PBE gives Zr2Ti3Sn4 [P63/mcm] a calculated band gap of 0.00 eV.
HSE06 predicts that trigonal Bi₂Mg₂Eu [P-3m1] has a calculated Eg (direct) of 1.03 eV. When it is measured, the band gap is 0.3 eV (powder, thermal gap from Arrhenius fit of intrinsic resistivity).
HSE06 predicts that monoclinic BeBaLi₂As₂ [C2/m] has a calculated Eg (direct) of 1.82 eV.
r2SCAN gives cubic InPtSc₂ [Fm-3m] a mass density of 8.38 g/cm3, an E_hull (compound itself excluded from the hull) of 124 meV per atom, a cohesive energy of 4.88 eV/atom and a density of states at the Fermi energy of 0.56 per eV per atom.
PBE predicts that α-Sr2VO4 [I4/mmm] has a magnetization M of 0.00 μB per atom.
HSE06 gives rhombohedral sodium tetrahydroborate (NaBH₄) [R3] a calculated Eg (direct) of 7.87 eV.
r2SCAN gives Cs2AuAs [P3121] a mass density of 5.58 g/cm3, an E_hull (compound itself excluded from the hull) of 40 meV per atom and a cohesive energy of 2.49 eV/atom.
r2SCAN+D4 predicts that triclinic SbSBrCl₆ [P-1] has a magnetization M of 0.00 μB per atom.